Simulation summary

Crystal	Space group	Case	Theory	Remark	Result	expt.
BaSrZr2O6	P4/mmm	-	PET-OMAD-S (machine-learned potential)	-	mean atomic volume 14 Å^3/atom	-
orthorhombic ZrNiSi2	Pmn21	-1.5% biaxial strain in the (010) plane	SCAN	-	DOS near E_F (about ±0.2 eV) 0.259 states/eV per atom	-
orthorhombic ZrNbCu2	Pmma	-	PET-OMat-S (machine-learned potential)	-	mean atomic volume 16 Å^3/atom	-
trigonal Rh4CoAl3	P3m1	-	r2SCAN meta-GGA	-	DOS near E_F (about ±0.2 eV) 0.545 states/eV per atom; spin polarization near the Fermi level -1.71 %; largest local spin magnetic moment μ_spin 1.414 μ_B	-
monoclinic Co6HfZr2Si6	C2/m	+0.75% uniaxial strain along [100]	PET-OMat-S (machine-learned potential)	-	E_strained − E_unstrained 0.570 meV/atom; longitudinal stress in uniaxial tension (+) or compression (−) 1.786 GPa	-
trigonal HfCrSb2	P-3m1	-	AM05	not the ground state	DOS near E_F (about ±0.2 eV) 0.625 states/eV per atom; mean Fermi speed 3.480 10⁵ m/s; spin polarization near the Fermi level 27.65 %; largest local spin magnetic moment μ_spin 2.675 μ_B	-
RuPt	P4/mmm	+0.8% biaxial strain in the (001) plane	r2SCAN meta-GGA	-	perpendicular strain ε_⊥ along the (001) normal -0.825 %	-
In2AlN3	P3m1	+1% biaxial strain in the (0001) plane	PBEsol+D3	-	mean atomic volume 14 Å^3/atom	-
rhombohedral ScInO3	R32	+1% biaxial strain in the (0001) plane	SevenNet-0 (machine-learned potential)	-	mean atomic volume 13 Å^3/atom	-
CaCu5-type YCo5	-	-	RPBE	-	magnetic moment per atom 1.2 Bohr magnetons per atom	saturation moment per atom 1.388 μB
tetragonal ScAlN2	P4/mmm	-	r2SCAN meta-GGA	-	computed minimum direct band gap 1.160 eV	-
trigonal AlInN2	P3m1	-	GGA-PBE	-	lowest Γ-point phonon frequency excluding acoustic modes (imaginary reported as negative) 144.4 cm⁻¹	-
Sb2SeTe2	-	isolated sheet	BLYP	-	electron affinity χ 4.4 eV	-
hexagonal AuGaS2	P-6m2	-	PBE+rVV10L	-	computed electronic band gap 0.0 eV	-
In2PSb	R3m	-	r2SCAN+rVV10	-	DOS near E_F (about ±0.2 eV) 0.034 states/eV per atom	-
hexagonal Ga2AlBi3	P63mc	-	GGA-PBE	-	mean atomic volume 33 Å^3/atom	-